First-principles data

rhombohedral Ag2 Br1 Cl4 Cu3 [R3m, No. 160]
functional: PET-OMat-S (machine-learned potential)
bulk modulus B_0: 40 GPa

monoclinic ordered Cd₀.₅Zn₀.₅Te [Cm, No. 8], (010) surface plane, 6.6 Å film
functional: DFT (PBEsol)
electron affinity: 3.68 eV

tetragonal ordered W₀.₅Mo₀.₅Ge₀.₅Si₁.₅ [P4mm, No. 99], (110) surface plane, 6.9 Å film
functional: DFT (PBE)
surface formation energy: 2.03 J/m2

monoclinic Al5 Cu3 Ru2 [C2/m, No. 12], (100) surface plane, 12.1 Å film
functional: DFT (PBEsol)
⟨d_NN⟩: 2.476 Å
film thickness (nucleus to nucleus): 10.90 Å
min. internuclear distance: 2.385 Å

In2AlAs2Sb [Imm2], (010) surface, 8.6 Å film
functional: r2SCAN meta-GGA
⟨d_NN⟩: 2.597 Å
film thickness (nucleus to nucleus): 7.166 Å
min. internuclear distance: 2.501 Å

MgGaAlO4 [Imma], Sb substituting for Mg, 1 in 4
functional: DFT (PBEsol)
remark: doubtful: it includes the strain energy of another functional's geometry
substitution energy E_sub: 7.02 eV

trigonal C2 Na2 Pd1 [P-3m1, No. 164], (11-20) surface plane, 6.7 Å film
functional: r2SCAN meta-GGA
E_vac − E_VBM: 3.97 eV

monoclinic S1 Se1 Sn1 [Cm, No. 8], sheet, 2 layers
functional: PBE+D3(BJ)
remark: doubtful
electron affinity: 5.15 eV

TaNbAl6 [C2/m], Ga substituting for Al (next to 8 Al, 2 Nb and 2 Ta), 1 in 18
functional: DFT (PBEsol)
substitution energy E_sub: 0.00 eV

orthorhombic Ta₂NiSe₅, sheet, 2 layers
functional: PBE+D3(BJ)
workfunction: 4.93 eV

cubic ordered Zn₀.₂₅Cd₀.₇₅Se [P-43m, No. 215]
functional: DFT (PBE)
density ρ: 5.300 g cm⁻³
⟨d_NN⟩: 2.572 Å
lattice constant a: 6.083 Å
mean Cd–neighbor distance (4 nearest neighbors): 2.679 Å
mean Zn–neighbor distance (4 nearest neighbors): 2.507 Å

trigonal In2 La1 N3 [P-3m1, No. 164], neutral In_La, 24-atom cell
functional: DFT (PBEsol)
avg. 1NN radial relaxation around the defect (+ outward, − inward): -0.073 Å
largest displacement of a host atom: 0.081 Å

orthorhombic Nb1 Si4 Ti1 [Amm2, No. 38], (010) surface plane, 3.6 Å film
functional: DFT (PBE)
electronic DOS in a window of about ±0.2 eV centered on the Fermi energy: 0.986 states/eV per atom

tetragonal Al2 Ga1 P3 [I-4m2, No. 119], (100) surface plane, 3.9 Å film
functional: DFT-LDA
calculated bandgap: 2.14 eV

β-TaNO, (001) surface plane, 10.2 Å film
functional: rSCAN
calculated minimum direct band gap: 2.142 eV
measured: bulk TaNO (P21/c): smallest direct gap 2.67 eV (powder, optical)

trigonal Mo1 Se1 Te1 [P-3m1, No. 164], sheet, 3 layers
functional: rev-vdW-DF2
remark: doubtful
E_vac − E_VBM: 4.42 eV

Sb2STe2 [C2/m], (010) surface, 8.3 Å film
functional: DFT (PBE)
calculated bandgap: 1.05 eV

Al1 Ni1, (110) film, about 8 Å thick, with Pt for the outermost Al
functional: PW91
electronic DOS in a window of about ±0.2 eV centered on the Fermi energy: 0.784 states/eV per atom

rhombohedral ordered Ga₀.₅Al₀.₅P₀.₅Sb₀.₅ [R3m, No. 160], C_P, 1 in 7
functional: DFT (PBEsol)
electronic DOS in a window of about ±0.4 eV centered on the Fermi energy: 0.119 states/eV per atom

monoclinic As1 Bi4 Cl1 Te4 [C2/m, No. 12], sheet, 1 layer
functional: PBE+D3(BJ)
remark: doubtful: the gap is so narrow that the bands may be inverted
average electron effective mass: 0.09 m_0

wurtzite MgTe, (11-20) surface plane, 11.4 Å film
functional: PBE0@PBE
electron affinity: 2.60 eV

monoclinic ordered PdCd₀.₅Hg₁.₅Al [Pm, No. 6]
functional: DFT (PBEsol)
atomic volume: 18.7 Å³ per atom

In2AlGaP4 [Pm]
functional: GFN1-xTB (tight binding)
atomic volume: 23.8 Å³ per atom

orthorhombic Ge1 Si1 Ti1 [Imm2, No. 44], (010) surface plane, 8.7 Å film
functional: r2SCAN meta-GGA
remark: doubtful: it includes the strain energy of another functional's geometry
surface formation energy: 1.60 J/m2